| Crystal | Space group | Functional | Remark | Transverse elastic wave velocity in the polycrystal [km s⁻¹] | θ_D^el [K] | experiment |
|---|---|---|---|---|---|---|
| Co9B2CSn3 | #164 | PET-OMat-S (machine-learned potential) | - | 2.881 | 426.4 | - |
| Pd2Cu2Ag3 | #8 | EAM (force field) | - | 1.879 | 255.8 | - |
| Mg4La4ZnCd3In4 | #215 | DFT (PBEsol) | - | 2.147 | 244.0 | - |
| Sc4SbTeS3 | #8 | PET-OMat-S (machine-learned potential) | - | 2.977 | 345.8 | - |
| ZrTaAlC | #44 | SevenNet-0 (machine-learned potential) | - | 2.493 | 329.9 | - |
| Bi8O8TeS3 | #12 | MACE-MPA-0 (machine-learned potential) | - | 1.691 | 212.7 | - |
| RbKMg2BiSb | #44 | PET-OMAD-S (machine-learned potential) | - | 1.722 | 177.2 | - |
| cobalt monogermanide | #166 | DFT (PBEsol) | - | 1.780 | 263.1 | CoGe (P213): Debye temperature 403 K (calorimetric, T^3 term of the low-temperature heat capacity) |
| Ni9Pb2Ge | #164 | PET-OMat-S (machine-learned potential) | - | 2.350 | 333.7 | - |
| Cd2Hg2Zn4Se5S3 | #6 | Stillinger-Weber (force field) | - | 2.227 | 256.7 | - |
| Ni3Pt5Pd6Al2 | #5 | EAM (force field) | - | 2.116 | 293.8 | - |
| TaNb3W3 | #63 | PET-MAD-S 1.6 (machine-learned potential) | - | 2.055 | 266.1 | - |
| Zn4Si3GeO12 | #2 | rigid-ion Morse (force field) | - | 4.500 | 725.2 | - |
| Hf5Zr3In2Bi2 | Imm2 | SevenNet-0 (machine-learned potential) | doubtful: it relaxed to a cell whose proportions differ from the given one's by over 8% | 1.503 | 178.0 | - |
| Ba6As4BiSb | #157 | PET-OMAD-S (machine-learned potential) | - | 1.618 | 160.7 | - |
| Co6AlAgCu6 | Pm | EAM (force field) | - | 2.070 | 300.4 | - |
| BaSr3Sn2Te6 | P1 | PET-MAD-S 1.6 (machine-learned potential) | - | 1.937 | 191.5 | - |
| Ru2Sn3Pb | #42 | SevenNet-l3i5 (machine-learned potential) | - | 1.464 | 179.0 | - |
| Ta4IrRhNi16 | P-1 | DFT (PBEsol) | - | 2.755 | 403.2 | - |
| FeCo2Ni2 | #107 | DFT (r2SCAN) | - | 3.022 | 455.4 | - |
| Ti6Ag5Au3 | #38 | MACE-MPA-0 (machine-learned potential) | - | 2.021 | 262.4 | - |
| Ga4AlP4As | #119 | DFT (PBEsol) | - | 3.490 | 420.3 | - |
| molybdenum trioxide | #129 | DFT (PBEsol) | - | 4.240 | 580.6 | MoO3 (Pnma): Debye temperature 340 K (calorimetric, specific heat) |
| Ni5Pt3Sn8 | C2/m | PET-OMat-S (machine-learned potential) | - | 1.910 | 240.5 | - |
| Tl2HSBr | #11 | DFT (PBEsol) | - | 0.920 | 105.0 | - |
| Fe4Si7Ge | #44 | DFT (r2SCAN) | - | 4.112 | 555.7 | - |
| CoPdZrSi2 | F222 | hybrid DFT (HSE06) | - | 3.713 | 506.8 | - |
| Hf2TiCu3Ga3 | Amm2 | PET-OMat-S (machine-learned potential) | - | 2.574 | 341.2 | - |
| ZrCoC | #189 | DFT (PBEsol) | - | 3.484 | 521.9 | - |
| Ag4Hg2SeSI4 | #8 | PET-OMat-S (machine-learned potential) | - | 1.012 | 104.8 | - |
| Cd2MgHg3Zn2S8 | C2 | PET-OMAD-S (machine-learned potential) | - | 1.893 | 222.6 | - |
| Hf4NbMoC5N | #1 | PET-MAD-S 1.6 (machine-learned potential) | - | 3.433 | 500.5 | - |